Simulation summary

* yttrium lutetium aluminum oxide (YLuAl2O6) [P-3m1]: optB88-vdW calculated smallest direct gap 4.105 eV
* AlGa3O6 [Cm], -1% biaxial strain in the (010) plane: PBEsol calculated smallest direct gap 2.768 eV [measured: Al0.5Ga1.5O3 (alloy, monoclinic beta, C2/m): band gap = 5.15 eV (film, XPS energy loss onset)]
* scandium indium nitride (ScInN2) [C2/m]: LDA calculated smallest direct gap 2.305 eV
* indium gallium oxide (InGaO3) [R-3], -2.4% uniaxial strain along [1-100]: HSE06 calculated smallest direct gap 3.248 eV [measured: unstrained InGaO3 (β-Ga2O3 type, C2/m): band gap = 3.3 eV (approximate)]
* strontium lead titanium oxide (SrPbTi2O6) [P4/mmm]: vdW-DF-cx calculated smallest direct gap 2.029 eV
* ZrNCl, sheet, +1.5% uniaxial strain in its plane, at right angles to a shortest lattice vector, other dimensions held: PBE0@PBE calculated smallest direct gap 4.036 eV
* Ti2Ni2AlP [R3m]: GW (G0W0@PBE) calculated smallest direct gap 0.810 eV
* Ga4TeSe3 [P2/m], +1.5% biaxial strain in the (001) plane: PBE0@PBE calculated smallest direct gap 1.780 eV